{"formula": "Ta3Co2SiC", "sg": "Fd-3m", "xc": "r2SCAN", "remark": "the magnetic order is undecided", "highest magnetic moment on any atom [Bohr magnetons]": 1.10, "saturation magnetization [T]": 0.26, "Fermi-level spin polarization magnitude [%]": 14}
{"formula": "CsAl2NbO6", "sg": "P-1", "xc": "r2SCAN", "calculated smallest direct band-gap energy Eg,dir [eV]": 3.74}
{"formula": "PbMn2O4", "sg": "C2221, No. 20", "xc": "r2SCAN+U+rVV10", "highest magnetic moment on any atom [Bohr magnetons]": 3.25, "saturation magnetization [T]": 0.00, "min(E_non-FM) − EFM [meV per magnetic atom]": -23.9}
{"formula": "TlScHfS4", "sg": "Cmc21, No. 36", "xc": "r2SCAN+rVV10", "formation energy per atom [eV/atom]": -1.62}
{"formula": "Sr(NO2)2", "sg": "Cm, No. 8", "xc": "HSE06", "net magnetization [μB/atom]": 0.00}
{"formula": "RbF3", "sg": "R-3m, No. 166", "xc": "DD-r2SCANH with spin-orbit coupling", "smallest vertical gap relative to the band gap Eg, both from DD-r2SCANH [eV]": 0.00}
{"formula": "GdMg3", "sg": "Pm-3m, No. 221", "xc": "PBE", "mass per unit volume [g/cm³]": 3.70, "energy of cohesion [eV/atom]": 2.12, "total DOS at the Fermi energy [per eV per atom]": 1.11}
{"formula": "BaRh2Zn2B", "sg": "P4/mmm, No. 123", "xc": "r2SCAN", "B0 [GPa]": 83}
{"formula": "BeBO2F", "sg": "P-6m2, No. 187", "xc": "r2SCAN", "average volume per atom [Å³/atom]": 9.2}
{"formula": "RbAs", "sg": "P3121", "xc": "HSEsol", "calculated bandgap energy [eV]": 1.75}
{"formula": "YTiTaO6 (yttrium titanium tantalate)", "sg": "Pc, No. 7", "xc": "r2SCAN", "formation energy per atom [eV/atom]": -3.48}
{"formula": "Tl(PF6)Kr2", "sg": "Fm-3m, No. 225", "xc": "HSE06", "calculated smallest direct band-gap energy Eg,dir [eV]": 7.92}
{"formula": "Fe2O(AsO4)", "sg": "C2/c, No. 15", "xc": "HSE06", "formation energy per atom [eV/atom]": -1.54}
{"formula": "KAgO2", "sg": "Cmcm", "xc": "r2SCAN+rVV10", "calculated smallest direct band-gap energy Eg,dir [eV]": 1.72}
{"formula": "LiBeN", "sg": "P21/c, No. 14", "xc": "HSE06", "calculated smallest direct band-gap energy Eg,dir [eV]": 4.19, "mass per unit volume [g/cm³]": 1.99}
{"formula": "Bi2B3O6(PO4)", "sg": "C2", "xc": "r2SCAN", "formation energy per atom [eV/atom]": -2.20}
{"formula": "SmRh3", "sg": "R-3m, No. 166", "xc": "PBE", "modulus of rigidity (G) [GPa]": 53, "Young's modulus [GPa]": 143}
{"formula": "Lu2Fe3Si", "sg": "P63/mmc, No. 194", "case": "transition: Néel", "xc": "PBE linear response, mean field", "linear-response MFA antiferromagnetic transition temperature T_N [K]": 957}
{"formula": "K3FeF5", "sg": "P63/mcm, No. 193", "xc": "a learned potential, on a structure that the potential relaxed and DFT didn't", "volume of the MLFF-optimized structure without DFT optimization [Å³/atom]": 15.39, "MLFF formation energy E_form of the MLFF-optimised structure without DFT re-optimisation [eV/atom]": -2.748, "ML-potential decomposition energy (negative if stable, structure relaxed by the potential and not by DFT) [meV atom⁻¹]": 101}
{"formula": "NiPdPt2O6", "sg": "Immm", "xc": "r2SCAN+U", "mass per unit volume [g/cm³]": 9.82, "ΔE vs. competing phases [meV atom⁻¹]": 47}
{"formula": "Cs3Ag3P2", "sg": "R-3m, No. 166", "xc": "r2SCAN", "average volume per atom [Å³/atom]": 31.8}
{"formula": "NaBiO3 (sodium bismuthate)", "sg": "Pnna, No. 52", "xc": "HSE06", "calculated bandgap energy [eV]": 1.98, "observed": "NaBiO3 (R-3): band gap = 2.53 eV"}
{"formula": "WP (tungsten phosphide)", "sg": "P-6m2, No. 187", "case": "spin polarisation off", "xc": "r2SCAN", "average volume per atom [Å³/atom]": 14.5, "observed": "WP (Pnma): volume = 14.39 Å³/atom (diffraction)"}
{"formula": "La8Mg3Al2Si7", "sg": "Pm", "xc": "r2SCAN+rVV10", "average volume per atom [Å³/atom]": 25.2}